{"formula": "Ba2Au6SiGe", "sg": "P4mm", "case": "at 2 GPa", "xc": "mBEEF", "calculated bandgap energy [eV]": 0.00}
{"formula": "orthorhombic Ga2SeTe2", "sg": "No. 44", "observed": "Ga2SeTe2 (defect zincblende, vacancies without long-range order, F-43m): band gap = 1.27 eV (optical transmission and reflectance)", "xc": "DFT-HSE06", "calculated bandgap energy [eV]": 1.97}
{"formula": "monoclinic Mo4Ru6CoNi", "sg": "No. 8", "case": "+1.5% uniaxial strain along [001], other dimensions held", "xc": "DFT-r2SCAN", "calculated bandgap energy [eV]": 0.00}
{"formula": "A15 V3Co", "case": "-1% uniaxial strain along [001]", "xc": "DFT-HSE06", "calculated bandgap energy [eV]": 0.00}
{"formula": "monoclinic Te2O2SeS", "sg": "No. 6", "case": "-2% biaxial strain in the (001) plane", "xc": "r²SCAN+D3(BJ)", "calculated bandgap energy [eV]": 1.68}
{"formula": "cubic NiW", "sg": "No. 221", "xc": "PBEsol+SOC", "calculated bandgap energy [eV]": 0.00}
{"formula": "FeCo8", "sg": "I4/mmm", "case": "+2% uniaxial strain along [110], other dimensions held", "xc": "DFT-HSE06", "calculated bandgap energy [eV]": 0.00}
{"formula": "monoclinic IrPtCo6Si4", "sg": "No. 6", "case": "+1% biaxial strain in the (001) plane", "xc": "DFT-PBEsol", "calculated bandgap energy [eV]": 0.00}
{"formula": "trigonal InGaWO6", "sg": "No. 163", "case": "-1.5% uniaxial strain along [0001], other dimensions held", "xc": "B3PW91", "calculated bandgap energy [eV]": 4.46}
{"formula": "MoWCoNi2Si4", "sg": "C2", "case": "at 12 GPa", "xc": "DFT-PBEsol", "calculated bandgap energy [eV]": 0.00}
{"formula": "YZr8", "sg": "P6/mmm", "xc": "DFT (LDA)", "calculated bandgap energy [eV]": 0.00}
{"formula": "alpha-PbO2", "case": "+1.6% uniaxial strain along [001]", "observed": "unstrained PbO2 (β, P42/mnm): optical gap = 1.7 eV", "xc": "optPBE-vdW", "calculated bandgap energy [eV]": 0.00}
{"formula": "Cs2NaScCl6 double perovskite", "sg": "No. 225", "case": "+1% biaxial strain in the (001) plane", "xc": "DFT-PBEsol", "calculated bandgap energy [eV]": 3.95}
{"formula": "orthorhombic CrPt2", "sg": "No. 71", "case": "on the lattice of NbPt2", "xc": "DFT-HSE06", "calculated bandgap energy [eV]": 0.00}
{"formula": "rhombohedral ordered Sc2Se1.5Te1.5", "sg": "No. 166", "case": "-0.75% biaxial strain in the (0001) plane", "xc": "HSE06+D3", "calculated bandgap energy [eV]": 0.98}
{"formula": "hexagonal Xe", "sg": "No. 194", "observed": "Xe (Fm-3m): band gap = 9.3 eV (exciton series limit in absorption and reflection)", "xc": "DD-RSH-CAM", "calculated bandgap energy [eV]": 10.31}
{"formula": "Mg2GeO4", "sg": "Fd-3m", "observed": "Mg2GeO4 (spinel, Fd-3m): optical gap = 5.1 eV (film, spectroscopic ellipsometry)", "xc": "DFT-HSE06", "calculated bandgap energy [eV]": 5.28}
{"formula": "tetragonal Tl2TiFCl4", "sg": "No. 123", "xc": "DFT-PBEsol", "calculated bandgap energy [eV]": 0.00}
{"formula": "trigonal Hg2Cd4S3Se3", "sg": "No. 156", "case": "+1.6% biaxial strain in the (0001) plane, other dimensions held", "xc": "DFT (LDA)", "calculated bandgap energy [eV]": 0.00}
{"formula": "LaTlInYSe4", "sg": "P2/m", "xc": "DFT-r2SCAN", "calculated bandgap energy [eV]": 1.23}
{"formula": "stannite-type Cu2CdGeTe4", "case": "+3% shear strain between [110] and [001]", "xc": "DFT-HSE06", "calculated bandgap energy [eV]": 0.68}
{"formula": "orthorhombic InAl5P6", "sg": "No. 21", "xc": "HSE06@PBE", "calculated bandgap energy [eV]": 2.32}
{"formula": "monoclinic ordered Al2Te1.5Se1.5", "sg": "No. 8", "xc": "DFT-HSE06", "calculated bandgap energy [eV]": 2.98}
{"formula": "trigonal Ca2MnI6", "sg": "No. 162", "case": "at 1 GPa", "xc": "CAM-B3LYP", "calculated bandgap energy [eV]": 6.66}
{"formula": "Sb3Ga3N5As", "sg": "P3m1", "case": "-0.5% biaxial strain in the (0001) plane", "xc": "HSE06+D3(BJ)", "calculated bandgap energy [eV]": 0.00}
{"formula": "trigonal NbV5", "sg": "No. 164", "xc": "DFT-HSE06", "calculated bandgap energy [eV]": 0.00}
{"formula": "rhombohedral HgSe", "sg": "No. 160", "case": "on the lattice of CdSe", "observed": "unstrained HgSe (F-43m): band gap = 0.0 eV (zero-gap material)", "xc": "DFT-HSE06", "calculated bandgap energy [eV]": 0.00}
{"formula": "orthorhombic IrAsTe", "sg": "No. 29", "case": "-2.25% uniaxial strain along [010]", "xc": "mBJ", "calculated bandgap energy [eV]": 0.98}
{"formula": "B2 NiMn", "sg": "No. 221", "case": "+1% uniaxial strain along [001]", "observed": "unstrained NiMn (L1_0, P4/mmm): band gap = 0 eV (a metal, no gap)", "xc": "PBEsol+DMFT", "calculated bandgap energy [eV]": 0.00}
{"formula": "orthorhombic ordered In0.2Ga0.8P0.4As0.6", "sg": "No. 44", "case": "-3% biaxial strain in the (001) plane", "xc": "DFT-r2SCAN", "calculated bandgap energy [eV]": 1.12}
{"formula": "tetragonal Cd3NbAu4", "sg": "No. 123", "case": "on the lattice of Mg3NbAu4", "xc": "HISS", "calculated bandgap energy [eV]": 0.00}
{"formula": "orthorhombic UO2Br", "sg": "No. 63", "case": "+2.4% uniaxial strain along [100], other dimensions held", "xc": "LDA+U+SOC", "calculated bandgap energy [eV]": 1.50}